Computed values

Formula & Space group & System & Functional & Result & measured \\
\hline
monoclinic PtTaF6 & C2/m & biaxially strained by -3.6% in the (100) plane & r2SCAN+rVV10 & lattice constant a 8.754 Å; lattice constant b 5.830 Å; lattice constant c 4.768 Å; density 7.114 g/cm³; mean distance to the nearest neighbour 1.946 Å; shortest distance from Pt to its first shell of neighbours 2.153 Å & - \\
orthorhombic Nb11W & Immm & - & r2SCAN & lattice constant a 4.643 Å; lattice constant b 9.302 Å; lattice constant c 9.898 Å; density 9.368 g/cm³; mean distance to the nearest neighbour 2.821 Å; shortest distance from W to its first shell of neighbours 2.805 Å & - \\
rhombohedral TaNbRuCo3 & R3m & biaxially strained by +1.6% in the (11-20) plane & PBEsol & lattice constant a 4.781 Å; lattice constant c 12.17 Å; density 11.58 g/cm³; mean distance to the nearest neighbour 2.503 Å; shortest distance from Nb to its first shell of neighbours 2.772 Å; longest distance from Nb to its first shell of neighbours 2.991 Å & - \\
monoclinic C8H4Cl2N2 & C2/c & external pressure of 1 GPa & r2SCAN+D3(BJ) & lattice constant a 3.681 Å; lattice constant b 18.56 Å; lattice constant c 10.46 Å; density 1.855 g/cm³; mean distance to the nearest neighbour 1.250 Å; shortest distance from C to its first shell of neighbours 1.082 Å & C8H4Cl2N2 (C2/c): a = 3.828, b = 18.905, c = 10.887 Å (120 K, X-ray diffraction, on the paper's own axes) \\
InScPt2Ga2 & P-3m1 & at 5 GPa & r2SCAN & lattice constant a 4.358 Å; lattice constant c 6.091 Å; density 11.43 g/cm³; mean distance to the nearest neighbour 2.648 Å; shortest distance from Pt to its first shell of neighbours 2.521 Å; longest distance from Pt to its first shell of neighbours 3.249 Å & - \\
trigonal Cd3Hg2Zn3S8 & P3m1 & - & r2SCAN & lattice constant a 4.018 Å; lattice constant c 26.69 Å; density 5.301 g/cm³; mean distance to the nearest neighbour 2.436 Å; shortest distance from Zn to its first shell of neighbours 2.320 Å; longest distance from Zn to its first shell of neighbours 2.423 Å & - \\
Co3Cu3Sn2 & Amm2 & - & PBEsol & lattice constant a 4.226 Å; lattice constant b 5.339 Å; lattice constant c 9.153 Å; density 9.728 g/cm³; mean distance to the nearest neighbour 2.537 Å & - \\
orthorhombic CO & Pnma & external pressure of 2 GPa & HSE06+D3 & lattice constant a 7.271 Å; lattice constant b 5.214 Å; lattice constant c 3.538 Å; density 1.387 g/cm³; mean distance to the nearest neighbour 1.131 Å; shortest distance from O to its first shell of neighbours 1.131 Å & CO (solid) at ambient pressure: density 929 kg/m³ (65 K) \\
hexagonal MnTe & P63/mmc & biaxially strained by +1% in the (0001) plane & PBEsol & lattice constant a 4.029 Å; density 6.971 g/cm³; mean distance to the nearest neighbour 2.793 Å; shortest distance from Te to its first shell of neighbours 2.793 Å; longest distance from Te to its first shell of neighbours 2.793 Å; strain normal to the (0001) plane -0.864 % & unstrained MnTe (NiAs type, P63/mmc): a = 4.12, c = 6.69 Å; unstrained MnTe (hexagonal, P63/mmc): density 6 g/cm³ (298 K) \\
tetragonal ScAg5As & P4/mmm & biaxially strained by +1% in the (001) plane & r2SCAN & lattice constant a 4.321 Å; lattice constant c 7.267 Å; density 8.068 g/cm³; mean distance to the nearest neighbour 2.779 Å; shortest distance from Sc to its first shell of neighbours 2.935 Å; longest distance from Sc to its first shell of neighbours 3.055 Å & - \\
In5Al3P4Sb4 & R3m & +0.8% biaxial strain in the (0001) plane & r2SCAN & lattice constant a 4.333 Å; lattice constant c 84.06 Å; density 4.614 g/cm³; mean distance to the nearest neighbour 2.566 Å; shortest distance from In to its first shell of neighbours 2.548 Å; longest distance from In to its first shell of neighbours 2.836 Å & - \\
NaLi3Au4Br8 & R-3m & - & HSE06 & lattice constant a 8.432 Å; lattice constant c 22.90 Å; density 5.198 g/cm³; mean distance to the nearest neighbour 2.506 Å; shortest distance from Li to its first shell of neighbours 2.759 Å; longest distance from Li to its first shell of neighbours 2.811 Å & - \\